DFT results

crystal; symmetry; system; functional; remark; result; expt.
PbFCl-type LaOI; P4/nmm; -; DFT (r2SCAN); -; calculated electronic band gap 4.46 eV; band gap = 4.82 eV (powder, diffuse reflectance)
O4SiZr; Cmmm; -; DFT (PBE); -; effective mass of electrons 0.57 m0; -
H6O4PbZr3; Fm-3m; 12 GPa; DFT (PBEsol); -; "unit-cell parameter a 10.33 Å; mass density 6.631 g/cm^3; mean distance to the closest neighbouring atom 2.048 Å; ⟨dNN⟩ (H site, 2-fold coordination) 1.992 Å"; -
Co; Fm-3m; +1.5% uniaxial strain along [111]; MEAM (force field); -; cell volume per atom 11.1 Å^3/atom; unstrained Co (Fm-3m): volume = 11.17 Å³/atom (diffraction)
RbFeW2O8; P-3m1; -; PBE+U; -; heat of formation -2.09 eV per atom; -
CuIn2Sn; P3m1; -; DFT (PBE); -; "DOS within ~0.2 eV of EF 0.458 states/eV per atom; ⟨vF⟩ 9.515 10⁵ m/s"; -
AlGa3P4; P-43m; (001) plane strained biaxially by -3%; DFT (PBEsol); -; cell volume per atom 19.5 Å^3/atom; -
SnBr4; P21/c; at 2 GPa; rev-vdW-DF2; -; effective mass of electrons 0.45 m0; -
L12 Fe3Pt; Pm-3m; -; DFT (PBEsol); -; "mass density 12.17 g/cm^3; mean distance to the closest neighbouring atom 2.596 Å; unit-cell parameter a 3.672 Å; ⟨dNN⟩ (Pt site, 8-fold coordination) 2.596 Å"; a = 3.75 Å (L12 cubic, 300 K)
O4ScTa; Pnc2; +1.6% strain along the [001] axis, no transverse cell relaxation; MACE-MPA-0 (machine-learned potential); -; "elastic strain energy 2.188 meV per atom; applied uniaxial stress (σ > 0 for tension) 3.626 GPa"; -
Cr2HfN4Ti; P2/m; -; DFT (r2SCAN); doubtful; "DOS within ~0.2 eV of EF 0.240 states/eV per atom; spin polarisation of the electronic states near the Fermi level -71.34 %; largest atomic spin magnetic moment 2.574 Bohr magnetons"; -
AgLiO6Ta2; R3; -; DFT (PBE); -; heat of formation -2.34 eV per atom; -